DFT results

As measured, CeBr3 (P63/m) has an optical gap of 3.6 eV (film, lowest absorption peak). We ran HSE06 on a (10$\bar{1}$0)-oriented surface of hexagonal cerous bromide (CeBr$_{3}$) in P6$_{3}$/m (13.8 Å film) (remark: doubtful: the cells may be in different spin or electronic states, so their differences needn't come from the stated change) and found that its computed band gap is 4.3 eV. When the (10$\bar{1}$0) rhombohedral NbMo$_{6}$ surface in R$\bar{3}$ (6.8 Å film) is calculated with HSE06, the workfunction is 4.3 eV.